crystal, symmetry, system, theory, result, expt.
Al2N5Sc3, C2/m, ε_biax = -1.5% in the (100) plane, r²SCAN, theoretical min. direct gap 1.776 eV, -
Ga7AlP8, P-4m2, +1.2% biaxial strain in the (001) plane, PBEsol, out-of-plane strain ε⊥ for the (001) orientation -1.105 %, -
SnGe4, R3m, +2.4% biaxial strain in the (010) plane, SCAN, total energy per atom referenced to zero strain 11.30 meV atom⁻¹; average of the two in-plane principal stresses (tension taken as positive) 2.734 GPa, -
1T-PtSe2, P-3m1, -, PBE+D3(BJ), density of states N(E) averaged over approximately EF ± 0.2 eV 0.245 states/eV per atom; average band velocity magnitude at EF 4.601 10⁵ m/s; unscreened plasma energy in the basal plane 3.083 eV; c-axis Drude plasma frequency 2.622 eV; ⟨ρλ⟩ (orientational average) 28.21 10⁻¹⁶ Ω m²; resistivity–mean free path product in the basal plane 26.75 10⁻¹⁶ Ω m², "plasma energy 1.09 eV (in the basal plane, at 10 K, from infrared reflectivity, on a single crystal)"